Computed values

Calculations on marcasite-type ruthenium dinitride (under an applied pressure of 3 GPa) with r2SCAN meta-GGA yield a lowest Γ-point phonon frequency excluding acoustic modes (imaginary reported as negative) of 188.2 cm-1.
Calculations on CoPd3 (P4/mmm) with r2SCAN meta-GGA yield an electronic DOS in a window of about ±0.2 eV centered on the Fermi energy of 0.943 states/eV per atom, a spin polarization ratio near the Fermi energy of -61.73 % and a largest atomic spin magnetic moment of 2.239 μ_B. Experimentally, CoPd3 (phase not stated) has an ordered moment of 1.92 μB (for Co, neutron diffraction).
With DFT (PBEsol), we obtain for NiCu2 (P-3m1) an ab-plane electron-phonon resistivity at 300 K of 2.924 uOhm cm, a phonon-limited electrical resistivity ρc at 300 K of 2.977 uOhm cm, a λ of 0.104 and an electron MFP at 300 K of 28.47 nm.
With r2SCAN meta-GGA, we obtain for Sc2PdAl6 (P-3m1) an electronic DOS in a window of about ±0.2 eV centered on the Fermi energy of 0.458 states/eV per atom.
Calculations on Cs2AlF5 (dicesium pentafluoroaluminate) (P4/mmm) with PET-MAD-S 1.6 (machine-learned potential) yield a bulk modulus B0 of 32 GPa.
With HSE06 hybrid DFT, we obtain for CsRbLi2S2 (P4mm) a theoretical band gap Eg of 3.73 eV.
With DFT-LDA, we obtain for Zr4CoNi (I422) an electronic DOS in a window of about ±0.4 eV centered on the Fermi energy of 1.214 states/eV per atom.
With DFT-LDA, we obtain for B8 magnesium telluride (biaxial ε∥ = +1.5%, (11-20) plane) a theoretical band gap Eg of 0.72 eV. Measurements on unstrained MgTe (F-43m) find a band gap of 3.6 eV.
With DFT (PBEsol), we obtain for CsNaCd2As2 (P-3m1) a polycrystalline shear modulus in the Voigt-Reuss-Hill approximation of 16.54 GPa, an E_Hill of 42.16 GPa, a second-order elastic constant C11 of 70.39 GPa, a second-order elastic constant C12 of 21.07 GPa, a second-order elastic constant C13 of 22.37 GPa and a second-order elastic constant C33 of 30.82 GPa.
With rVV10, we obtain for Hf2Se3Te (Cm) (at 2 GPa) a volume per atom of 25.9 Å³/atom.
With Stillinger-Weber (force field), we obtain for Cd3Hg3S2Se4 (P3m1) a second-order elastic constant C44 of 23.73 GPa, a Poisson's ratio (Hill) of 0.295, a polycrystalline P-wave velocity of 3.673 km s⁻¹, a polycrystalline shear wave velocity of 1.981 km s⁻¹ and a θD from the mean sound velocity of 219.7 K.
Calculations on Cd2Al3InO8 (R-3m) with r2SCAN meta-GGA yield a formation enthalpy of -2.43 eV atom⁻¹.
With mBEEF, we obtain for tetragonal lanthanum fluoroselenide a theoretical minimum vertical band gap of 1.869 eV. Measurements on it find a band gap of 2.3 eV (powder, diffuse reflectance).
Calculations on CsCuI2 (P4/nmm) with r2SCAN meta-GGA yield a CBM effective mass of 0.43 mₑ.
With HSE06 hybrid DFT, we obtain for AlB2N3 (P3m1) a theoretical band gap Eg of 4.41 eV.
Calculations on Si3Te4 (R-3m) with r2SCAN+rVV10 yield a theoretical density of 5.542 g/cm^3, an average distance from each atom to its closest neighbor of 2.746 Å, an a-axis length of 3.942 Å, a c-axis lattice parameter of 39.73 Å and an average distance from the Si site to its 6 nearest neighbors of 2.814 Å.
With LAK, we obtain for SrMg2Sb2 (P-3m1) a theoretical minimum vertical band gap of 2.174 eV.
With DFT (PBEsol), we obtain for Pt5Pb (Cmmm) (using the Pt5Ga cell parameters) a lowest Γ-point phonon frequency excluding acoustic modes (imaginary reported as negative) of 96.19 cm-1.
With r2SCAN meta-GGA, we obtain for MgHg4Se2Te3 (R3m) a theoretical density of 6.940 g/cm^3, an average distance from each atom to its closest neighbor of 2.744 Å, an a-axis length of 4.531 Å, a c-axis lattice parameter of 55.22 Å and an average distance from the Mg site to its 4 nearest neighbors of 2.781 Å.
With DFT (PBEsol), we obtain for TiO2 (titanium(IV) oxide) (C2/m) (using the ZrO2 cell parameters) a lowest Γ-point phonon frequency excluding acoustic modes (imaginary reported as negative) of -297.8 cm-1, an average electronic part of the relative permittivity of 6.219 and a static refractive index n(0) averaged over directions of 2.494. Experiment gives unstrained TiO2 (phase not stated) a refractive index of 2.58. Experiment gives unstrained TiO2 (rutile, P42/mnm) an electronic permittivity of 7.37 (weighted mean over directions).
Calculations on NiIr2 (P-3m1) (using the RuIr2 cell parameters) with HSE06 hybrid DFT yield a magnetization M of 0.38 Bohr magnetons per atom.
With DFT (PBEsol), we obtain for KLiSe (P-6m2) a low-frequency dielectric constant of 8.2.
With PET-MAD-S 1.6 (machine-learned potential), we obtain for Sn3Si (P-4m2) a volume per atom of 31.2 Å³/atom.
With DFT (PBEsol), we obtain for HgZn3SeTe2S (Pm) a bulk modulus B0 of 55 GPa.